Computed values

MACE-MPA-0 (machine-learned potential) gives Fe$_4$CuCoO$_8$ (space group F-43m) an atomic volume of 11 A^3/atom.
MACE-MPA-0 (machine-learned potential) gives Mo$_4$W (space group Fmmm) an atomic volume of 16 A^3/atom.
DFT-LDA gives GeO (space group P4/nmm) an atomic volume of 13 A^3/atom.
DFT (PBEsol) predicts that GaAlP2 (space group Pm) has an atomic volume of 20 A^3/atom.
SevenNet-0 (machine-learned potential) gives ScLaSb$_2$O$_6$ (space group R3m) an atomic volume of 19 A^3/atom.
PET-OMat-S (machine-learned potential) predicts that TiHf$_2$CN$_2$ (space group I4/mmm) has an atomic volume of 11 A^3/atom.
MACE-MPA-0 (machine-learned potential) predicts that GaLuO3 (space group Cm) has an atomic volume of 13 A^3/atom.
r2SCAN meta-GGA predicts that AlIn$_3$Sc$_2$N$_6$ (space group P2/m) has an atomic volume of 12 A^3/atom.
BLYP predicts that FeNiB2 (space group Pmn21) has an atomic volume of 8 A^3/atom.
SevenNet-0 (machine-learned potential) predicts that MoVH (space group Cm) has an atomic volume of 10 A^3/atom.
PET-MAD-S 1.6+D3(BJ) (machine-learned potential) gives Bi$_4$Sb$_2$Te$_9$ (space group C2/m) an atomic volume of 34 A^3/atom.
SevenNet-l3i5+D3(BJ) (machine-learned potential) gives WMo2S3Se3 (space group Cm) an atomic volume of 18 A^3/atom.
DFT (PBE) gives TiAl (titanium aluminide) (space group P-3m1) an atomic volume of 17 A^3/atom.
DFT (PBE) predicts that Cr$_8$CN$_3$ (space group C222) has an atomic volume of 10 A^3/atom.
PBE+D3(BJ) predicts that I-copper tungsten sulfide has an atomic volume of 20 A^3/atom.
DFT-LDA gives FeGaF₅ (space group C2/m) an atomic volume of 12 A^3/atom.
DFT (PBE) gives Cd$_3$Zn$_2$MgO$_6$ (space group Cm) an atomic volume of 14 A^3/atom.
PET-OMAD-S (machine-learned potential) predicts that PdTiSi$_2$ (space group P2$_1$/m) (remark: doubtful: it relaxed to a cell whose proportions differ from the given one's by over 8%) has an atomic volume of 15 A^3/atom.
DFT (PBEsol) gives Sn2S3Se (space group R-3m) an atomic volume of 24 A^3/atom.
DFT (PBE) gives PbSnCs$_2$I$_6$ (space group Pmn2$_1$) an atomic volume of 48 A^3/atom.
DFT-LDA gives Fe2CoCu (space group Pmmm) an atomic volume of 10 A^3/atom.
DFT-LDA predicts that CuSe (space group Pmmn) has an atomic volume of 17 A^3/atom. When CuSe (P63/mmc) is measured, the volume is 19.31 Å³/atom (diffraction).
PET-OMat-S (machine-learned potential) gives NbN (niobium nitride) (space group I4$_1$md) an atomic volume of 11 A^3/atom. In the lab, NbN (Fm-3m) shows a volume of 10.52 Å³/atom (diffraction).
MACE-MPA-0 (machine-learned potential) gives Al$_4$AsP$_3$ (space group P-43m) an atomic volume of 21 A^3/atom.